At the MACE-MPA-0 (machine-learned potential) level, In₂CuO₄ [I4/mmm] (remark: without LO-TO splitting) shows a highest Γ-point phonon frequency of 734 1/cm.
At the LDA level, Li₄ZnN₂ [R-3m] shows a computed Eg (direct) of 2.163 eV.
At the LDA level, CdHg₃SeTe₃ [Amm2] (remark: without LO-TO splitting) shows a highest Γ-point phonon frequency of 166 1/cm.
At the PBEsol level, Mg₂Si₃ [Pnnm] shows a computed band gap of 0.00 eV.
According to LDA (VWN), Ti3Nb2Zn [Cmmm] (on the lattice of Ti3Mo2Zn) has an electronic DOS in a window of about ±0.2 eV centered on the Fermi energy of 1.246 states/eV per atom.
According to HSE06+D3(BJ), SnS₂ [R-3m] (+1.5% [1-100] uniaxial strain) has a wavenumber of the lowest-lying optical phonon at the Brillouin zone centre (negative if imaginary) of 27.70 1/cm.
At the HSE12s level, Zn₇Se₄S₂Te [Cm] shows a computed Eg (direct) of 1.980 eV.
At the PBEsol level, MgHg4S3Te2 [R3m] shows a heat of formation of -0.27 eV per atom.
At the PBEsol level, TiSiP2 [Pm] shows an electronic DOS in a window of about ±0.2 eV centered on the Fermi energy of 0.066 states/eV per atom, an arithmetic mean of the Voigt and Reuss shear moduli of 88.50 GPa, a VRH-averaged elastic modulus E of 215.6 GPa, a ν_VRH of 0.218, a polycrystalline longitudinal sound velocity of 7.906 km/s and a speed of sound (shear waves, polycrystal) of 4.747 km/s.
According to MACE-MPA-0 (machine-learned potential), Mg3Zr2TiN6 [C2/m] has a mean atomic volume of 11.1 Å³ per atom.
When CuS (P63/mmc) is measured, the volume is 17.01 Å³/atom (diffraction). At the HSE06+D3(BJ) level, CuS [Pmmn] shows a mean atomic volume of 15.7 Å³ per atom.
Experimentally, Li2O (Fm-3m) has a volume of 8.22 Å³/atom (diffraction). At the r²SCAN level, Li2O [P42/mnm] shows a mean atomic volume of 9.4 Å³ per atom.
According to MACE-MPA-0 (machine-learned potential), AlSc₄Zr [P4/mmm] has a mean atomic volume of 22.7 Å³ per atom.
According to HSE06+D3(BJ), Hf₃Se₄Te₂ [C2/m] has a mean atomic volume of 25.5 Å³ per atom.
At the MACE-MPA-0 (machine-learned potential) level, Rb2LiAgThO4 [Cm] (remark: without LO-TO splitting) shows a highest Γ-point phonon frequency of 562 1/cm.
According to r²SCAN+D3(BJ), InGaSe₂I₂ [Cm] (biaxially strained by -0.75% in the (010) plane) has a unit-cell parameter a of 15.23 Å, a b lattice parameter of 4.038 Å, a unit-cell parameter c of 7.262 Å, a calculated density of 4.989 g/cm^3, a mean NN distance of 2.542 Å and a minimum distance from In to its nearest neighbors of 2.617 Å.
According to SOGGA, Y₂B [R-3m] has a heat of formation of 0.07 eV per atom.
According to PBEsol+DMFT, NiBiTe [P3m1] has a highest long-lived on-site d-electron moment in the paramagnetic (PM) phase of 0.043 μ_B, a largest unscreened (instantaneous) d-shell local moment of 0.970 μ_B and a QP mass enhancement of 1.109.
At the SevenNet-l3i5 (machine-learned potential) level, CdHgZn₂Te₄ [P-4m2] shows an elastic stiffness constant C44 of 21.96 GPa, a ν_VRH of 0.327, a polycrystalline longitudinal sound velocity of 3.131 km/s, a speed of sound (shear waves, polycrystal) of 1.588 km/s and a θD from the mean sound velocity of 165.3 K.
Experimentally, WSe2 (P63/mmc) has a highest zone-centre phonon of 310 cm⁻¹ (resonant Raman scattering). According to LDA, 2H-WSe₂ (remark: without LO-TO splitting) has a highest Γ-point phonon frequency of 310 1/cm.
According to LDA, Sn2Si2CGe3 [Amm2] (at 8 GPa) has an electronic DOS in a window of about ±0.2 eV centered on the Fermi energy of 0.141 states/eV per atom.
According to PBEsol, LaGe₂TaO₈ [I-4m2] has an arithmetic mean of the Voigt and Reuss shear moduli of 65.47 GPa, a VRH-averaged elastic modulus E of 175.2 GPa, an elastic stiffness constant C11 of 319.2 GPa, an elastic stiffness constant C12 of 58.99 GPa and an elastic stiffness constant C13 of 123.0 GPa.
According to LDA, CsTlIn₂I₄ [P2/m] has a computed band gap of 1.88 eV.
At the HSE06 level, MoPtAl₂ [P4/mmm] (biaxially strained by -1% in the (001) plane) shows a wavenumber of the lowest-lying optical phonon at the Brillouin zone centre (negative if imaginary) of 98.60 1/cm.